Calculated properties

Within r2SCAN+rVV10, Ba4SnS5 (I4) is found to have a volume per atom of 31.3 Å³/atom.

Na2AgP2O7 (C2/c) (T = 300 K) was studied in DFT-r2SCAN, where its ω at 50% κ_ph accumulation equals 44 cm⁻¹ and its ω at 90% κ_ph accumulation equals 182 cm⁻¹.

Within DFT-r2SCAN, ScNi (Pm-3m) is found to have a transition temperature T_c calculated with μ* set to 0.10 of 0.00 K and a transition temperature T_c calculated with μ* set to 0.16 of 0.00 K.

Within r2SCAN+rVV10 and r2SCAN, GeS (Imm2) is found to have a position of the strongest Raman peak of 245 cm⁻¹, an area percentage of the strongest Raman peak of 46, a Raman efficiency of the strongest peak of 8300 ×10⁻⁹ per cm per sr, a Raman scattering efficiency dS/dΩ summed over all modes of 18000 ×10⁻⁹ per cm per sr and a mean optical dielectric constant of 8.06. When GeS (Pnma) is measured, the electronic permittivity is 14.8 (along c).